When Ca3N2 (P-3m1) is calculated with DFT-r2SCAN, the atomic volume is 17.1 Å³ per atom.
We ran r²SCANh on RbCuZrS3 (Cmcm) and found that its atomic volume is 22.7 Å³ per atom.
When KIrS2 (R-3m) is calculated with DFT-HSE06, the calculated band gap is 2.33 eV.
We ran DFT-r2SCAN on Nb3Ga2 (P4/mbm) and found that its formation energy from the elements is -0.45 eV/atom.
When LuTi2N (Cmmm) is calculated with DFT-r2SCAN, the bulk modulus B is 119 GPa.
In experiments on Sr2ZnTeO6 (C2/m), the band gap is 4.14 eV (powder, 298 K, diffuse reflectance). We ran DFT-HSE06 on Sr2ZnTeO6 (I4/m) and found that its calculated band gap is 3.46 eV.
We ran DFT-r2SCAN on ScAg2 (I4/mmm) and found that its elastic shear modulus is 40 GPa and its Young's modulus E is 106 GPa.
When Ba2CaRh (Immm) is calculated with DFT-r2SCAN, the bulk modulus B is 14 GPa.
We ran DFT-HSE06 on Li2MnV3O8 (R3) and found that its calculated Eg^dir is 2.80 eV, its ρ_calc is 4.02 g/cm3 and its formation energy ΔEcp relative to the most competing phases is 39 meV atom⁻¹.
When Ir9In5B4 (P-62m) is calculated with the RPA on formation and cohesion (on r²SCAN's orbitals), the RPA atomization energy per atom is 5.78 eV/atom.
When LiNiSnO4 (Imma) is calculated with derived from the RPA on the spins' coupling (on r²SCAN+U's orbitals), the absolute total-energy difference between ferromagnetic order and the most favorable alternative spin ordering in the random-phase approximation is 11 meV per magnetic atom.
When CsHg8 (I4/mmm) is calculated with DFT-r2SCAN, the formation energy from the elements is -0.13 eV/atom.
When YIrSi (Pnma) is calculated with DFT-r2SCAN, the net magnetization is 0.00 μB/atom.
When SrGa12O19 (P63mc) is calculated with DFT-r2SCAN, the net magnetization is 0.00 μB/atom.
When Ti4VGe3 (P-31m) (double counting: fixed, bands: r2scan, kelvin: 600) is calculated with r²SCAN+DMFT at 600 K with a fixed double counting, paramagnetic, the gap in the paramagnetic DMFT spectral function is 0.0 eV, the DMFT mass enhancement is 1.24, the DMFT Sommerfeld coefficient per mole of formula units is 16.6 mJ/(mol K²), the long-time μ_loc (DMFT) is 0.25 Bohr magnetons and the equal-time local moment from DMFT is 1.824 Bohr magnetons.
We ran DFT-HSE06 on CuFeO3 (R-3) and found that its calculated band gap is 1.53 eV.
We ran DFT-r2SCAN on Ag2GeTeS2 (Imm2) and found that its net magnetization is 0.00 μB/atom.
We ran DFT-HSE06 on LiCaP3O9 (P-1) and found that its calculated band gap is 7.80 eV.
We ran DFT-r2SCAN on Nd2GaTe (Cmcm) (remark: 4f moments left out; the magnetic order is undecided) and found that its maximum local moment m_max is 0.09 Bohr magnetons, its μ0M is 0.04 T, its magnitude of the spin polarization at the Fermi level is 2 % and its energy gain of the FM state over the most stable alternative spin configuration is 1 meV per magnetic atom.
When the (001) surface of Fe3Ir2 (C2/m) is calculated with DFT-r2SCAN, the specific surface energy is 2.67 J/m².
As measured, NaAlH4 (I41/a) has a volume of 11.92 Å³/atom (diffraction). When tetragonal NaAlH4 is calculated with r²SCAN+rVV10, the atomic volume is 11.0 Å³ per atom.
When a (1 1 0)-oriented MnSc2Se2S2 surface (Imma) is calculated with DFT-r2SCAN, the ionization potential is 5.95 eV.
We ran DFT-PBEsol on AuGa (Pnma) and found that its net magnetization is 0.00 μB/atom.
When antiperovskite Ca3SnO is calculated with r²SCAN+rVV10, the formation energy from the elements is -1.85 eV/atom.